Simulation summary

According to RPBE, monoclinic Zr6Y2SrN9 (space group C2/m, monoclinic) (compare: mixture) has a volume in RPBE of 13.36 Å³ per atom and a formation energy in RPBE of -1.446 eV per atom.
According to RPBE, monoclinic Ti2NiCuBa4O12 (space group Cm, monoclinic) (compare: mixture) has a volume in RPBE of 14.19 Å³ per atom, a formation energy in RPBE of -2.117 eV per atom and a largest moment on an atom in RPBE of 0.41 μB.
In the lab, SnNiEr (Pnma) shows a volume of 19.88 Å³/atom (diffraction). At the RPBE level, hexagonal SnNiEr (space group P63mc, hexagonal) (compare: structure) (remark: 4f levels left out) shows a volume in RPBE of 21.08 Å³ per atom and a formation energy in RPBE of -0.589 eV per atom.
According to RPBE, trigonal Al6PtPd2 (space group P-3m1, trigonal) (compare: elements) has a volume in RPBE of 17.84 Å³ per atom and a formation energy in RPBE of -0.690 eV per atom.
At the RPBE level, tetragonal Cu2PaSi2 (space group I4/mmm, tetragonal) (compare: elements) shows a volume in RPBE of 16.18 Å³ per atom, a formation energy in RPBE of -0.440 eV per atom and a largest moment on an atom in RPBE of 0.00 μB.
Experiment gives MnPb2O4 (P-421c) a volume of 14.98 Å³/atom (diffraction). According to RPBE, tetragonal MnPb2O4 (space group P42/mbc, tetragonal) (compare: mixture) has a volume in RPBE of 16.70 Å³ per atom, a formation energy in RPBE of -1.242 eV per atom and a largest moment on an atom in RPBE of 2.50 μB.
At the RPBE level, orthorhombic Au2MoW2Si5 (space group Pmmn, orthorhombic) (compare: mixture) shows a volume in RPBE of 15.05 Å³ per atom and a formation energy in RPBE of -0.241 eV per atom.
According to RPBE, monoclinic Zr9N11 (space group P2/m, monoclinic) (compare: mixture) has a volume in RPBE of 14.46 Å³ per atom and a formation energy in RPBE of -1.372 eV per atom.
According to RPBE, tetragonal Fe2LaGe2 (space group I4/mmm, tetragonal) (compare: mixture) has a volume in RPBE of 18.74 Å³ per atom, a formation energy in RPBE of -0.413 eV per atom and a largest moment on an atom in RPBE of 2.52 μB.
At the RPBE level, monoclinic Hf14Li7N18 (space group C2/m, monoclinic) (compare: mixture) shows a volume in RPBE of 11.24 Å³ per atom and a formation energy in RPBE of -1.295 eV per atom.
According to RPBE, trigonal Pt2Ni (space group P-3m1, trigonal) (compare: elements) has a volume in RPBE of 14.64 Å³ per atom, a formation energy in RPBE of -0.060 eV per atom and a largest moment on an atom in RPBE of 0.91 μB.